1. monoclinic InCu₂SnBi [C2/m, No. 12], on the lattice of InAu2SnBi: HSE theoretical E_gap 0.0 eV
2. trigonal TiWS₂Se₂ [P3̄m1, No. 164], -0.5% biaxial strain in the (0001) plane: rVV10 atomic volume 20 Å³/atom
3. TaMnGaC [P-6m2]: GGA-PBEsol heat of formation -0.3 eV per atom
4. rhombohedral Ga₂In₅As₂Sb₅ [R3m, No. 160]: r²SCAN atomic volume 31 Å³/atom
5. orthorhombic Cu₂SiTe₃ [Imm2, No. 44], at 2 GPa: GGA-PBEsol bulk modulus 71 GPa
6. Ca3SiN3 [R-3]: SCAN directionally averaged hole effective mass (harmonic mean) 0.993 m_0
7. trigonal TlIrCrO₆ [P312, No. 149]: PBEsol+U (remark: doubtful) average DOS within approximately ±0.2 eV of the Fermi level 0.636 states/eV per atom, spin polarization near the Fermi level -14.24 %, maximum site-projected spin moment 2.549 μB
8. tetragonal CeCoSi [P4/nmm, No. 129], +1.5% uniaxial strain along [001]: LDA (VWN) theoretical E_gap 0.0 eV; vs experiment: unstrained CeCoSi (P4/nmm): band gap = 0 eV (a metal, no gap)
9. orthorhombic Mg₅Ag₆Pb [Immm, No. 71]: PET-MAD-S 1.6 (machine-learned potential) shear modulus (VRH average) 20.11 GPa, Hill-averaged Young's modulus 54.76 GPa, ν_VRH 0.361, aggregate compressional wave velocity VP 3.596 km/s, polycrystalline transverse sound velocity 1.676 km/s, elastic Debye temperature θD 211.1 K
10. monoclinic Cu₂ZnSiO₄ [C2/m, No. 12]: r²SCAN atomic volume 10 Å³/atom
11. CuAg [Pmma]: GGA-PBEsol bulk modulus 136 GPa
12. rhombohedral SrZrSb₂ [R3̄m, No. 166], on the lattice of SrTiSb2: MS2 theoretical E_gap 0.0 eV
13. BaSr4La4 [I4/mmm]: HSE12s atomic volume 48 Å³/atom
14. tetragonal LaCdIn₂Al₄ [P4/mmm, No. 123], +3% uniaxial strain along [110]: GGA-PBEsol average DOS within approximately ±0.2 eV of the Fermi level 0.374 states/eV per atom, energy relative to the unstrained structure 2.120 meV/atom, uniaxial normal stress (compression negative) 1.017 GPa
15. UFeGa5 [I4/mmm]: GGA-PBEsol (remark: doubtful: the cells may differ in a second way, such as a distortion that only some of them made, so their differences needn't come from the stated change) net magnetic moment μ 0.0 μB per atom
16. cubic tin(II) selenide [Pm3̄m, No. 221]: GGA-PBEsol heat of formation -0.2 eV per atom; vs experiment: SnSe (Pnma): formation enthalpy = -88.7 kJ/mol (298.15 K)
17. β-beryllium monoxide, +1% biaxial strain in the (001) plane, other dimensions held: GW (G0W0@PBEsol) theoretical minimum direct band gap 9.787 eV; vs experiment: unstrained BeO (P63mc): band gap = 10.59 eV (ground-state structure, not zinc-blende)
18. rhombohedral scandium oxide fluoride [R3̄m, No. 166]: HISS theoretical E_gap 7.2 eV
19. tetragonal Sr₃In₂O₅Se [P4/mmm, No. 123]: GGA-PBEsol bulk modulus 85 GPa
20. monoclinic Cu₂CdGeS₃Se [Cm, No. 8]: GGA-PBEsol heat of formation -0.4 eV per atom
21. triclinic C₁₀H₆Cl₂N₂S₂ [P1̄, No. 2], at 2 GPa: PBEsol+D3(BJ) directionally averaged hole effective mass (harmonic mean) 3.500 m_0
22. rhombohedral NbMo₂Ni [R3̄m, No. 166]: r2SCAN+rVV10 heat of formation 0.3 eV per atom
23. CoPdNi2Si4 [Pm], -3% biaxial strain in the (001) plane: MS-B86bl atomic volume 12 Å³/atom
24. Sr3Al2O6 [I4/mmm]: rigid-ion Morse (force field) atomic volume 13 Å³/atom